DFT results

Cs2Cd3GeAs4 in C222 / r²SCAN+rVV10 / bulk modulus: 29 GPa
MnSO3·H2O in Ama2 / r²SCAN+U / mean atomic volume: 11.5 Å³/atom
AgScP2Se6 in P-31c / r²SCAN+rVV10 / mean atomic volume: 24.3 Å³/atom
PrThAsSe in R3m / r²SCAN+rVV10 / bulk modulus: 87 GPa
LaSb2 in C2/m / the RPA on formation and cohesion (on PBEsol's orbitals) / random-phase-approximation (RPA) formation energy: -0.95 eV per atom; vs experiment: LaSb2 (Cmce): formation enthalpy -276 kJ/mol (300 K, direct-reaction isoperibol calorimetry)
KBa4Sb3O in I4/mcm / r2SCAN meta-GGA / formation energy per atom: -1.57 eV per atom
Ruddlesden-Popper Ba2PbO4 in I4/mmm, compare: elements / DFT (PBE) / volume per atom (PBE): 18.28 Å³/atom / GGA-PBE formation energy E_form: -1.971 eV per atom; vs experiment: volume 17.44 Å³/atom (diffraction)
LaAu4Sb2 in R-3m / r2SCAN meta-GGA / mean atomic volume: 23.4 Å³/atom
CuZn2GaTe4 in Pmn21 / HSE06 hybrid DFT / computed energy gap: 1.75 eV
MnO2 in Cmcm, element: Li / r²SCAN+U / computed band gap after filling with lithium: 1.42 eV
KB2PO6 in Ama2 / HSE06 hybrid DFT / computed energy gap: 8.25 eV
RhTe4 in P21/c / r2SCAN meta-GGA / formation energy per atom: -0.24 eV per atom
Tl2Cd2Te3 in Cmc21 / r²SCAN+rVV10 / mean atomic volume: 34.2 Å³/atom
Zr3Au2Al in Fd-3m / r2SCAN meta-GGA / ρ_calc: 9.77 g/cm^3 / energy relative to competing phases: 64 meV per atom / E_coh: 5.11 eV per atom / density of states at the Fermi energy: 0.69 per eV per atom
NaBa3Ru2O9 in P63/mmc / r2SCAN meta-GGA / magnetic moment: 0.00 Bohr magnetons per atom
MgSiO3 ilmenite / r²SCAN0 / formation energy per atom: -3.02 eV per atom; vs experiment: formation enthalpy -1486.6 kJ/mol (ilmenite, 298 K)
Al2O3 in Cmc21 / r2SCAN meta-GGA / rigidity modulus: 48 GPa / elastic modulus (E): 123 GPa; vs experiment: Al2O3 (corundum, R-3c): shear modulus 163 GPa (polycrystal, 298 K); Al2O3 (α, R-3c): Young's modulus 380 GPa
NaTlS2 in R-3m / r2SCAN meta-GGA / formation energy per atom: -0.69 eV per atom
CrTiO3 in R3c / r²SCAN+rVV10 / ρ_calc: 4.96 g/cm^3 / energy relative to competing phases: 28 meV per atom / E_coh: 6.28 eV per atom / density of states at the Fermi energy: 0.11 per eV per atom
CsPr2Ag3Te5 in Cmcm / r²SCAN+rVV10 / ρ_calc: 6.45 g/cm^3 / energy relative to competing phases: -12 meV per atom
K2NiCoCl6 in P4/mmm / r²SCAN+U+rVV10 / ρ_calc: 3.02 g/cm^3 / energy relative to competing phases: 37 meV per atom
La2Sn5 in Cmmm / DFT (PBE) / formation energy per atom: -0.63 eV per atom
Tl2CuMoF6 in Fm-3m / HSE06 hybrid DFT / computed smallest direct gap: 2.49 eV / ρ_calc: 6.97 g/cm^3
Fe5Al in C2/m / r2SCAN meta-GGA / ρ_calc: 7.10 g/cm^3 / energy relative to competing phases: -9 meV per atom / E_coh: 4.62 eV per atom / density of states at the Fermi energy: 0.49 per eV per atom